Computed values

## monoclinic gallium(III) selenide, +1% uniaxial strain along [001]
TASK results
computed minimum direct band gap: 2.352 eV
expt.: unstrained Ga2Se3 (β, Cc): band gap = 1.98 eV (300 K, electrical)

## monoclinic C7H3F2As (P21/m, #11)
HSEsol results
computed minimum direct band gap: 3.256 eV

## PbSnO3 (C2/m), -0.75% biaxial strain in the (001) plane
r2SCAN+rVV10 results
computed minimum direct band gap: 2.494 eV
expt.: unstrained PbSnO3 (Fd-3m): band gap = 2.8 eV (powder, UV-vis diffuse reflectance)

## trigonal CdZn5O6 (cadmium zinc oxide) (P3m1, #156)
HSE results
computed minimum direct band gap: 1.669 eV

## monoclinic ZrTiSSe3 (Pm, #6), +0.5% uniaxial strain along [001]
HSE12s results
computed minimum direct band gap: 0.829 eV

## rhombohedral Cd5Hg2Te7 (cadmium mercury telluride) (R3m, #160), +3% biaxial strain in the (0001) plane
HSE results
computed minimum direct band gap: 0.601 eV

## trigonal Sr3Mg2Cu2As4 (strontium magnesium copper arsenide) (P-3m1, #164)
r2SCAN+rVV10 results
computed minimum direct band gap: 0.904 eV

## tetragonal GaAlTe2 (gallium aluminum telluride) (I4/mcm, #140), on the lattice of GaAlSe2
LAK results
computed minimum direct band gap: 0.334 eV

## trigonal Mg2Hg3ZnS6 (magnesium mercury zinc sulfide) (P3m1, #156), at 1 GPa
r2SCAN0 results
computed minimum direct band gap: 2.397 eV

## trigonal SrAg2SeTe (P3m1, #156), -1.5% biaxial strain in the (10-10) plane
HSE results
computed minimum direct band gap: 1.199 eV
strain energy per atom: 2.991 meV per atom
mean in-plane stress σ∥ (positive = tensile): -1.176 GPa

## hexagonal LiBa2CuAs2 (lithium barium copper arsenide) (P-6m2, #187)
PBEsol0 results
computed minimum direct band gap: 1.772 eV

## rhombohedral BaBi2Sc2Se7 (barium bismuth scandium selenide) (R32, #155)
DFT-LDA results
computed minimum direct band gap: 1.984 eV

## rhombohedral ZrSeHBr (R3m, #160)
evGW0@r2SCAN results
computed minimum direct band gap: 3.146 eV

## rhombohedral zirconium diselenide (R-3m, #166)
PBEsol0 results
computed minimum direct band gap: 2.469 eV
expt.: ZrSe2 (P-3m1): smallest direct gap = 1.61 eV

## trigonal Ga5Al3Se5S3 (P3m1, #156), +1.5% uniaxial strain along [1-100], other dimensions held
HSE06+D3 results
computed minimum direct band gap: 2.234 eV
strain energy per atom: 1.480 meV per atom
uniaxial stress (tension positive): 1.446 GPa

## monoclinic NaCu7O4 (sodium copper oxide) (C2/m, #12)
PBEsol0 results
computed minimum direct band gap: 3.037 eV